[r²SCAN+SOC] InMo₃ (No. 223): V/N = 16.5 Å³ per atom
[PET-OMAD-S (machine-learned potential)] ordered Ga₀.₂₅Al₁.₇₅NP (No. 160): heat of formation = -0.66 eV per atom
[DFT-PBEsol] La2Ag6AlGa3 (P-6m2), on the lattice of Sr2Ag6AlGa3: calculated bandgap = 0.00 eV
[DFT-r2SCAN] Mo₆N (No. 162): calculated density = 9.778 g/cm³, mean nearest-neighbor separation = 2.086 Å, length of lattice vector a = 4.975 Å, unit cell dimension c = 4.673 Å, average first-shell bond length around the Mo site = 2.086 Å
[PET-MAD-S 1.6 (machine-learned potential)] rock-salt titanium mononitride, under biaxial strain of +1% in the (111) plane: total energy per atom referenced to zero strain = 2.522 meV per atom, mean in-plane stress σ_∥ (positive = tensile) = 4.218 GPa
[PET-OMat-S (machine-learned potential)] InTlCs₂Cl₄ (No. 10): Hill shear modulus = 6.31 GPa, Hill-averaged Young's modulus = 16.54 GPa, Poisson's ratio (Hill) = 0.310, isotropic aggregate V_P = 2.436 km/s, polycrystalline transverse sound velocity = 1.278 km/s, Debye characteristic temperature from elastic data = 125.5 K
[DFT-PBEsol] RuMgO₄ (No. 30), under biaxial strain of +0.8% in the (001) plane (remark: without LO-TO splitting): highest-frequency Γ mode without LO–TO splitting = 717 1/cm
[revTPSS] Sc₄As₃N (No. 221) (remark: doubtful: it includes the strain energy of another functional's geometry): mixing enthalpy with respect to Fm3̄m ScN and Fm3̄m ScAs = 348.2 meV per atom
[DFT-HSE06] Co₅Ta₃ (No. 65): calculated bandgap = 0.00 eV
[PET-MAD-S 1.6 (machine-learned potential)] PbRb₂BrI₃ (No. 71): V/N = 49.2 Å³ per atom
[DFT-PBEsol] Al₆CuRh (No. 225) (remark: doubtful): density of states within about 0.2 eV of the Fermi energy = 0.387 states/eV per atom
[r²SCAN+SOC] Ag₄CuCd (No. 12): heat of formation = 0.03 eV per atom
[DFT-PBEsol] ordered Hg₀.₂₅Zn₀.₇₅S₀.₂₅Te₀.₇₅ (No. 156), +2.4% (101̄0) biaxial strain, out-of-plane dimension fixed (remark: without LO-TO splitting): highest-frequency Γ mode without LO–TO splitting = 284 1/cm
[DFT-r2SCAN] PbIn₂CdAs₄ (No. 121): lowest optical-branch frequency at the BZ center (negative for an imaginary mode) = 45.41 1/cm, lattice thermal conductivity (κ_xx + κ_yy + κ_zz)/3 at 300 K = 12.03 W/m-K, phonon thermal conductivity perpendicular to the c-axis at 300 K = 11.95 W/m-K, c-axis lattice thermal conductivity at 300 K = 12.19 W/m-K, average lattice thermal conductivity of the isotopically pure crystal at 300 K = 12.14 W/m-K
[HISS] fluorite-type In₂Au, uniaxial strain ∥ [111]: +1.6%, transverse dimensions constant: calculated bandgap = 0.00 eV [experimental value: unstrained In2Au (Fm-3m): band gap 0 eV (a metal, no gap)]
[DFT-r2SCAN] InGa3PSb3 (Pmm2) (remark: without LO-TO splitting): highest-frequency Γ mode without LO–TO splitting = 311 1/cm
[MS-B86bl] Nb₂Ti₂C₃ (No. 139) (remark: doubtful: it includes the strain energy of another functional's geometry): heat of formation = -0.69 eV per atom
[DFT-PBEsol] LaAsO₃ (No. 160): c33 = 33.84 GPa, c44 = 12.46 GPa, Poisson's ratio (Hill) = 0.389, isotropic aggregate V_P = 3.963 km/s, polycrystalline transverse sound velocity = 1.691 km/s, Debye characteristic temperature from elastic data = 209.8 K
[HSE12s] ZnAgSrSi₂ (No. 119): bulk modulus K = 69 GPa
[r²SCAN+rVV10] Cu₈Ni₂IrCo (No. 139) (remark: doubtful): spin polarization near the Fermi level = -21.09 %
[DFT-HSE06] NiMnTaTi (No. 216): density of states within about 0.2 eV of the Fermi energy = 0.851 states/eV per atom, average Fermi velocity = 3.457 10⁵ m/s
[DFT-PBEsol] PtLiAgSb (F-43m), on the lattice of PtPdAgSb: lowest optical-branch frequency at the BZ center (negative for an imaginary mode) = 103.5 1/cm
[r²SCAN+D3(BJ)] ordered ZrTiSi₀.₂₅Ge₀.₇₅ (No. 107): heat of formation = -0.85 eV per atom
[DFT-PBEsol] ordered Sn₀.₅Ge₀.₅S₀.₂₅Se₀.₇₅ (No. 160), under uniaxial strain of +0.75% in the [112̄0] direction (remark: doubtful: it relaxed to a cell whose proportions differ from the given one's by over 8%): V/N = 23.4 Å³ per atom
[LDA (VWN)] Sn3MgO4 (Amm2): calculated lowest direct band-gap energy E_dir = 2.072 eV
[optB88-vdW] MgLaCu2 (Fm-3m), +2.4% biaxial strain in the (111) plane (remark: doubtful: the result may have an error that comes from the set-up or the analysis): lowest optical-branch frequency at the BZ center (negative for an imaginary mode) = 70.17 1/cm
[WC] InCu₄Ca (No. 216): heat of formation = -0.19 eV per atom
[DFT-r2SCAN] CuIrBa₂ (No. 160): length of lattice vector a = 4.389 Å, unit cell dimension c = 25.45 Å, calculated density = 6.224 g/cm³, mean nearest-neighbor separation = 2.887 Å, minimum distance from Cu to its nearest neighbors = 2.534 Å, distance from Cu to its farthest first-shell neighbor = 2.534 Å
[PBEsol+D3(BJ)] CdI2-type silicon disulfide (No. 164), under uniaxial strain of -0.5% in the [112̄0] direction: lowest optical-branch frequency at the BZ center (negative for an imaginary mode) = 251.5 1/cm
[DFT-PBEsol] Ca4BiTeSBr (I-4m2): polycrystalline transverse sound velocity = 2.367 km/s, Debye characteristic temperature from elastic data = 255.2 K
[DFT-PBEsol] NbTa₂LiO₈ (No. 8): heat of formation = -2.72 eV per atom
[SCAN] Ir2SbAsSe2 (P21) (remark: doubtful: it includes the strain energy of another functional's geometry): heat of formation = -0.53 eV per atom